Calculations on monoclinic La$_{2}$Co$_{2}$Ge$_{2}$N [C2/m] with HSE06 hybrid DFT yield a calculated electronic band gap of 0.00 eV.

Calculations on the (100) surface of Pd8InAl2 [C2/m] (6.4 Å film) with r2SCAN meta-GGA yield an average DOS within approximately ±0.2 eV of the Fermi level of 0.447 states/eV per atom.

Calculations on Ru2Ge3 [P-4c2] with r2SCAN meta-GGA yield a lattice parameter a of 5.740 Å, a lattice parameter c of 9.275 Å, a density of 9.131 g/cm^3, a mean distance to the closest neighbouring atom of 2.413 Å and a mean interatomic distance between germanium and its 2 nearest neighbouring atoms of 2.427 Å. Experiment gives it a = 5.67, c = 9.184 Å (diffraction). Experiment gives Ru2Ge3 (orthorhombic Ru2Ge3 type, Pbcn) a density of 9.23 g/cm³ (X-ray density).

Calculations on Be substituting for Al (site 2 of 2) in D022 VAl3 [I4/mmm] (1 in 27) with r2SCAN meta-GGA yield a substitutional energy of 0.61 eV.

Calculations on orthorhombic Zr$_{3}$Pd$_{3}$GeSi$_{2}$ [Imm2] with r2SCAN meta-GGA (remark: doubtful) yield an average electron effective mass of 0.72 m0.

Calculations on Fe substituting for Ni in CuAl2-type Ta2Ni [I4/mcm] (1 in 8) with r2SCAN meta-GGA yield a substitutional energy of 0.74 eV.

Calculations on Ni2V2O7 [C2/c] with r2SCAN+rVV10 (remark: not the ground state) yield a total magnetic moment per atom of 0.36 μ_B/atom.

With HISS, we obtain for monoclinic Pd$_{2}$PtCu$_{2}$ [Pm] a volume of 13.9 A^3/atom.

Calculations on the (110) surface of orthorhombic Cd$_{2}$OSe [Cmc2$_{1}$] (7.2-Å-thick slab) with DFT (PBEsol) (remark: doubtful: the cells may differ in a second way, such as a distortion that only some of them made, so their differences needn't come from the stated change) yield an electron affinity (EA) of 4.63 eV.

With r2SCAN meta-GGA, we obtain for the (100) surface of monoclinic Fe$_{8}$Co$_{2}$Si [C2/m] (20.6-Å-thick slab) an average DOS within approximately ±0.2 eV of the Fermi level of 0.560 states/eV per atom, an electron spin polarization in an energy window around E$_{F}$ of -44.20 % and a largest on-site spin moment of 2.923 μB.

Calculations on neutral interstitial calcium in tetragonal Ca$_{2}$Rh$_{3}$AlSi$_{4}$ [P$\bar{4}$m2] (30-atom simulation cell) with HSE06 hybrid DFT yield an average DOS within approximately ±0.4 eV of the Fermi level of 0.337 states/eV per atom.

With DFT (PBEsol), we obtain for tetragonal ZrPd$_{12}$Bi$_{3}$ [P4/mmm] (remark: doubtful: the average over energy may be far from the value at the Fermi level itself, and can even change the other way) an average DOS within approximately ±0.4 eV of the Fermi level of 0.522 states/eV per atom.